crystal, symmetry, case, expt., method, calculated bandgap [eV]
BiSrO2I, "Cmcm, no. 63", uniaxially strained by -1.5% along [100], -, HSE06@PBE, 3.80
Ni2La3B2N3, "I4/mmm, no. 139", -, "band gap = 0 eV (a metal, no gap)", LDA, 0.00
NbTaVC3, "Cm, no. 8", -, -, r2SCAN+rVV10, 0.00
HfGeO4, P-4m2, on the lattice of HfZrO4, -, rev-vdW-DF2, 0.18
AlCoNb, "Amm2, no. 38", uniaxially strained by -1% along [010], -, PBE, 0.00
Sn2Hf2Se3S5, "Cm, no. 8", under +1.5% shear between [010] and [100], -, PBE+D3(BJ), 0.00
YSc2Ga3N6, C2, +1.5% biaxial strain in the (010) plane, -, PBEsol, 1.44
Ba3ZrTi2O9, P4mm, +3% uniaxial strain along [100], -, optB88-vdW, 1.70
1T-NbTe2, P-3m1, +1.12% shear strain between [1-100] and [0001], "unstrained NbTe2 (phase not stated): band gap = 0 eV (metallic, no gap)", PBE+D3(BJ), 0.00
zirconium(IV) nitride, "I-43d, no. 220", -, "Zr3N4 (cubic Th3P4 type, I-43d): band gap = 1.6 eV (direct; spectroscopy combined with theory, soft X-ray spectroscopy)", PBE0@PBE, 3.42
Ga6PAs5, "Cm, no. 8", -2.25% (001) biaxial strain, -, HSE06@PBE, 1.31
TiSiO4, P-421m, -, -, GW (G0W0 from PBE), 3.37
VNb3CN3, "Pmm2, no. 25", -, -, optB88-vdW, 0.00
tin telluride, "Cmcm, no. 63", uniaxially strained by -0.5% along [100], unstrained SnTe (Fm-3m): band gap = 0.18 eV, LDA, 0.00
BaZn2As2, Pnma, +3% uniaxial strain along [100], "unstrained BaZn2As2 (tetragonal ThCr2Si2-type (beta), I4/mmm): band gap = 0.23 eV (ceramic, four-probe dc conductivity)", r2SCANh, 1.01
λ-Ta2O5, Pbam, at 10 GPa, Ta2O5 (phase not stated) at ambient pressure: band gap = 4.0 eV, HSE06@PBE, 4.14
Ga4CdZnO8, "F-43m, no. 216", -, -, HSE06@PBE, 3.60
CdZnS2, P-4m2, -, -, PBE0@PBE, 3.26
calcium iodide, "P4_2/mnm, no. 136", -, CaI2 (P-3m1): band gap = 6.0 eV, HSE06@PBE, 4.59
ordered MoSe1.5Te0.5, "Imm2, no. 44", +3% (010) biaxial strain, "MoSe1.5Te0.5 (alloy, P63/mmc): optical gap = 1.42 eV (1 layer, photoluminescence peak)", HSE03, 0.50
AlBN2, "Imm2, no. 44", "+1.6% strain along [010], no Poisson relaxation", -, r2SCAN+D3(BJ), 2.90
tetragonal strontium titanate, -, -, "band gap = 3.22 eV (perovskite, single crystal, 8 K, photoluminescence)", HSE06, 3.28
PtPd2NiSi4, Pm, +2.25% shear strain between [001] and [010], -, PBEsol, 0.00
Lu2Ge2O5, P-3m1, at 6 GPa, -, PBEsol, 0.34
ordered Cd0.5Zn0.5Te, "P3m1, no. 156", at a pressure of 1.5 GPa, -, PBEsol, 0.84
AlPd2Ti2P, "R3m, no. 160", -, -, r2SCANh, 1.12
BiAuCl4, "Cmmm, no. 65", at a pressure of 6 GPa, -, revPBE+D3(BJ), 1.02
Ni4Pt4GeSi7, "Pm, no. 6", -, -, LDA, 0.00
SnCdO2, "I4mm, no. 107", keeping the MgSnO2 lattice, -, LDA, 0.85
GaSc2YN4, "P4mm, no. 99", keeping the YSc2InN4 lattice, -, GW (G0W0 from PBEsol), 0.71
Co7GeSi, "P3m1, no. 156", at a pressure of 9 GPa, -, PBE, 0.00
gamma-CuI, F-43m, -, band gap = 3.1 eV (zincblende), HSE06, 2.59